At the DFT-r2SCAN level, a substitutional Zr impurity at the Ti site ($\mathrm{Zr_{Ti}}$) (site 3 of 3) in Ti$_{3}$Ta$_{3}$Al$_{2}$C$_{4}$ (P3m1, No. 156) (substituted fraction x = 1/12) shows an a-axis lattice constant of 3.115 Å, a c-axis lattice parameter of 18.77 Å, a mean distance between the dopant and its 3 nearest neighbours of 2.218 Å and a change in cell volume per atom of 0.996 %.
When KSbO3 (R-3) is measured, a = 5.361, c = 18.211 Å (diffraction). At the DFT-r2SCAN level, ilmenite potassium metaantimonate shows an a-axis lattice constant of 5.397 Å and a c-axis lattice parameter of 18.30 Å.
At the DFT-PBEsol level, Zr3CN2 (I4/mmm) shows an a-axis lattice constant of 3.244 Å and a c-axis lattice parameter of 13.83 Å.
At the DFT-r2SCAN level, ScAl$_{2}$N$_{3}$ (P6$_{3}$mc, No. 186) shows an a-axis lattice constant of 3.233 Å and a c-axis lattice parameter of 15.50 Å.
At the DFT-PBEsol level, Ti2SO (Imm2) shows an a-axis lattice constant of 2.986 Å, a b-axis length of 6.101 Å and a c-axis lattice parameter of 5.328 Å.
At the DFT-PBE level, Hf2Si2PI (P4mm) shows an a-axis lattice constant of 3.582 Å and a c-axis lattice parameter of 9.367 Å.
At the DFT-PBE level, a substitutional Zr impurity at the Ti site ($\mathrm{Zr_{Ti}}$) (6-fold site) in Ti$_{3}$W$_{3}$Al$_{2}$C$_{4}$ (P$\bar{3}$m1, No. 164) (16.7% Zr doping) shows an a-axis lattice constant of 3.094 Å, a c-axis lattice parameter of 18.67 Å, a mean distance between the dopant and its 6 nearest neighbours of 2.320 Å and a change in cell volume per atom of 2.080 %.
At the DFT (LDA) level, Ta substituting for W (site 2 of 4) in W4Re3 (I4mm) (12.5% Ta) shows an a-axis lattice constant of 3.121 Å, a c-axis lattice parameter of 21.89 Å, a mean distance between the dopant and its 8 nearest neighbours of 2.722 Å and a change in cell volume per atom of 0.669 %.